{"compound": "KNbS5", "space_group": "P2_1/c", "method": "r2SCANh", "volume [Å³ per atom]": 24}
{"compound": "TaMn2B4", "space_group": "Immm", "method": "r2SCAN", "second-highest principal plasma energy divided by the highest": 0.88, "planar-surface αs [%]": 44, "luminous transmittance in daylight (10 nm film) [%]": 21, "plasmonic quality factor −ε1/ε2 at 633 nm": 0.00, "power reflection coefficient at 633 nm [%]": 56, "633 nm reflectivity contrast between light polarizations [points]": 5}
{"compound": "Sc2ZnS", "space_group": "R-3m", "method": "r2SCAN", "total magnetic moment per atom [μ_B/atom]": 0.0}
{"compound": "Al2SiSe", "space_group": "I-42d", "system": "temperature: 300", "method": "HSE06", "phonon thermal conductivity in the direction of highest conductivity at 300 K from HSE06 Boltzmann transport calculations [W/m·K]": 18.04, "orientation-averaged phonon thermal conductivity at 300 K excluding phonon-isotope scattering (BTE with the HSE06 hybrid functional) [W/m·K]": 18.53, "proportion of heat-carrying phonon scattering due to 4-phonon interactions at 300 K (Peierls-Boltzmann equation, HSE06 hybrid functional) [%]": 7.6, "mean free path above which phonons carry half of the heat at 300 K (Boltzmann transport, HSE06) [nm]": 119.8, "aa component of the lattice thermal conductivity tensor at 300 K (phonon Boltzmann equation, DFT-HSE06) [W/m·K]": 18.04, "κ_lat along the b axis at 300 K from the phonon Boltzmann equation in HSE06 [W/m·K]": 18.04}
{"compound": "SeF6", "space_group": "R-3", "method": "BSE on r2SCAN", "F K-edge linear dichroism [Mb]": 0.09, "E_CBM − E_peak for the first F K-edge XANES peak (BSE) [eV]": 5.3}
{"compound": "Sc2BiSb", "space_group": "R-3m", "method": "r2SCAN", "G-modulus [GPa]": 38, "modulus of elasticity [GPa]": 97}
{"compound": "TaPt", "space_group": "Pmma", "method": "r2SCAN", "remark": "the magnetic order is undecided", "maximum local magnetic moment [μB]": 0.25, "saturation magnetization [T]": 0.00, "abs((N_↑ − N_↓)/(N_↑ + N_↓)) at EF [%]": 0.00, "energy gain of the FM state over the most stable alternative spin configuration [meV per magnetic atom]": -3}
{"compound": "MgCdZn2Se4", "space_group": "I-42m", "method": "r2SCAN", "κ_lat along the a axis at 300 K from the phonon Boltzmann equation in r2SCAN [W/m·K]": 7.62, "r2SCAN lattice thermal conductivity κL in the b direction at 300 K from the phonon Boltzmann equation [W/m·K]": 7.62, "lattice contribution to the c-axis thermal conductivity at 300 K from Boltzmann transport theory at the r2SCAN level [W/m·K]": 6.98, "MFP below which phonons contribute 50% of κ_lat at 300 K (r²SCAN, BTE) [nm]": 111.0, "r2SCAN-BTE orientationally averaged lattice thermal conductivity at 300 K in the isotopically pure limit [W/m·K]": 7.66, "relative weight of four-phonon processes in the scattering of heat-conducting phonons at 300 K (r2SCAN Boltzmann transport) [%]": 15.8}
{"compound": "ordered ZnTe0.25Se0.75", "space_group": "P-43m", "method": "HSE06", "calculated E_gap [eV]": 2.1}
{"compound": "Ag2MgGeO4", "space_group": "I-4", "method": "G₀W₀@r2SCAN (with r2SCAN's spin-orbit coupling added)", "calculated spin-orbit-corrected G0W0 minimum direct gap [eV]": 2.46, "lowest direct bandgap relative to the fundamental bandgap (one-shot GW with spin-orbit interaction) [eV]": 0.19}
{"compound": "YWN2", "space_group": "P-1", "method": "r2SCAN", "enthalpy of formation [eV/atom]": -1.1}
{"compound": "L12 TiIr3", "method": "r2SCAN", "crystallographic density Dx [g/cm3]": 18.16, "signed distance to the hull of all other phases (positive above) [meV/atom]": -106, "cohesive energy Ec [eV/atom]": 7.30, "density of states at the Fermi level [per eV per atom]": 0.67}
{"compound": "chalcopyrite AgGaTe2", "method": "Boltzmann equation in r2SCAN", "wave-like tunneling fraction of the lattice thermal conductivity at 300 K from the Boltzmann transport equation with r2SCAN [%]": 5.00, "lattice thermal conductivity anisotropy ratio κ_max/κ_min at 300 K (BTE, r2SCAN)": 1.02, "lowest principal lattice thermal conductivity at 300 K from the phonon Boltzmann equation with r2SCAN force constants [W/m·K]": 1.69, "average relative linewidth ⟨Γ/ω⟩ at 300 K from the r2SCAN phonon Boltzmann equation [%]": 3.11, "r2SCAN direction-averaged lattice thermal conductivity κL at 300 K [W/m·K]": 1.7, "expt.": "thermal conductivity 1 W/(m K) (chalcopyrite, 300 K)"}
{"compound": "ScAl2B6", "space_group": "P6/mmm", "method": "r2SCAN", "volume [Å³ per atom]": 9}
{"compound": "In5As3Se3", "space_group": "Pmm2", "method": "G₀W₀@r2SCAN", "remark": "or more", "G0W0 hole effective mass along the heaviest direction [mₑ]": 50}
{"compound": "WS2", "space_group": "P6_3/mmc", "method": "DD-RSH-CAM with spin-orbit coupling", "offset of the lowest direct gap above the band gap calculated with DD-RSH-CAM [eV]": 0.97}
{"compound": "Sc2SiS", "space_group": "I4_1/amd", "method": "r2SCAN", "volume [Å³ per atom]": 19}
{"compound": "LiInGe2Se6", "space_group": "Cc", "method": "HSEsol", "remark": "without LO-TO splitting", "highest Γ-point phonon frequency [cm^-1]": 332}
{"compound": "Hf3SiC", "space_group": "Cmcm", "method": "r2SCAN+rVV10", "G-modulus [GPa]": 109, "modulus of elasticity [GPa]": 270}
{"compound": "CdV2O6", "space_group": "Pbcn", "method": "r2SCAN", "crystallographic density Dx [g/cm3]": 5.17, "signed distance to the hull of all other phases (positive above) [meV/atom]": 22, "cohesive energy Ec [eV/atom]": 5.33, "expt.": "CdV2O6 (C2/m): density 4280 kg/m³, or 4.28 g/cm³"}
{"compound": "AuCrTe2", "space_group": "R3m", "method": "r2SCAN", "remark": "the magnetic order is undecided", "total magnetic moment per atom [μ_B/atom]": 0.0}
{"compound": "scheelite-type CaWO4", "method": "r2SCAN+rVV10", "B0 [GPa]": 90, "expt.": "bulk modulus 74 GPa (scheelite, powder, ADXRD in diamond-anvil cell)"}
{"compound": "Ga5P3Se3", "space_group": "Cc", "system": "carriers: electrons", "method": "HSE06 with spin-orbit coupling where it matters, at 300 K", "electron density-of-states effective mass (HSE06) [mₑ]": 1.35}
{"compound": "Nb3Mo3AlSn", "space_group": "Pmm2", "system": "(210) surface", "method": "r2SCAN+rVV10", "vacuum work function [eV]": 4.4}
{"compound": "Sr2Ga", "space_group": "C2/m", "method": "optB86b-vdW", "total magnetic moment per atom [μ_B/atom]": 0.0}
{"compound": "(01-12)-oriented Sc2CoCuSn2 surface", "space_group": "P3m1", "method": "r2SCAN+rVV10", "surface formation energy [J m⁻²]": 1.5}
{"compound": "delafossite CuGaO2", "space_group": "R-3m", "system": "temperature: 300", "method": "r2SCAN", "r2SCAN Boltzmann-transport lattice thermal conductivity κl along the best-conducting direction at 300 K [W/m·K]": 42.76, "r2SCAN-BTE orientationally averaged lattice thermal conductivity at 300 K in the isotopically pure limit [W/m·K]": 30.47, "relative weight of four-phonon processes in the scattering of heat-conducting phonons at 300 K (r2SCAN Boltzmann transport) [%]": 14.1, "MFP below which phonons contribute 50% of κ_lat at 300 K (r²SCAN, BTE) [nm]": 138.0, "κ_lat along the a axis at 300 K from the phonon Boltzmann equation in r2SCAN [W/m·K]": 23.54, "r2SCAN lattice thermal conductivity κL in the b direction at 300 K from the phonon Boltzmann equation [W/m·K]": 23.54}
{"compound": "TiTaMo", "space_group": "C2/m", "method": "r2SCAN", "volume [Å³ per atom]": 17}
{"compound": "Cs3BAs2", "space_group": "C2/c", "method": "HSE06", "total magnetic moment per atom [μ_B/atom]": 0.0}
{"compound": "elpasolite Cs2AgBiBr6", "method": "r2SCAN+rVV10", "volume [Å³ per atom]": 35}
{"compound": "ZrNi4Pt", "space_group": "F-43m", "method": "Meep, on r2SCAN", "wire-grid polarisation extinction ratio for 365 nm light [dB]": 34.9, "WGP transmission T (λ = 365 nm) [%]": 66}
{"compound": "BaOsSi", "space_group": "P4/nmm", "method": "PBEsol", "total magnetic moment per atom [μ_B/atom]": 0.0}